| Crystal | Space group | System | Method | Remark | Volume [Å³/atom] | expt. |
|---|---|---|---|---|---|---|
| Pb₂CuZr | P4/nmm | +1.2% biaxial strain in the (001) plane | EAM (force field) | doubtful: it relaxed to a cell whose proportions differ from the given one's by over 8% | 25 | - |
| WSe₃ (tungsten triselenide) | C2/m | - | PBEsol | - | 22 | - |
| SiO₂ (silica) | C2 | - | MACE-MPA-0 (machine-learned potential) | - | 18 | SiO2 (P3221): volume = 12.54 Å³/atom (diffraction) |
| rhombohedral perovskite potassium niobate | - | at 6 GPa | PBEsol | - | 12 | KNbO3 (P4mm) at ambient pressure: volume = 12.98 Å³/atom (diffraction) |
| PbAg₂AsI | P3m1 | - | rev-vdW-DF2 | - | 28 | - |
| InAlAsBi | Pmm2 | -2% biaxial strain in the (100) plane | PET-MAD-S 1.6+D3(BJ) (machine-learned potential) | - | 29 | - |
| InGaPAs | Pmm2 | +2.4% uniaxial strain along [010] | LDA | - | 24 | - |
| ordered In₀.₂₅Ga₀.₇₅N | P3m1 | - | PBE | - | 13 | - |
| Sn₃ZnO₄ | I4mm | - | optB88-vdW | - | 18 | - |
| FeMnBi₂O₆ | R3 | - | PBEsol | - | 12 | - |
| hcp lithium | P6₃/mmc | +1% uniaxial strain along [11-20] | r²SCAN+rVV10 | - | 21 | unstrained Li (P63/mmc): volume = 21.34 Å³/atom (78 K, diffraction) |
| CoAgCu2 | P4/mmm | - | EAM (force field) | - | 13 | - |
| Pb₂Ba₃O₇ | I4/mmm | - | PET-OMat-S (machine-learned potential) | - | 18 | - |
| SnZnO₂ | Pmm2 | - | PET-MAD-S 1.6+D3(BJ) (machine-learned potential) | - | 16 | - |
| wolframite-type ScTaO4 | P2/c | - | MACE-MPA-0 (machine-learned potential) | - | 12 | - |
| ordered Cd₀.₅Zn₀.₅S | P3m1 | - | PBE | - | 23 | - |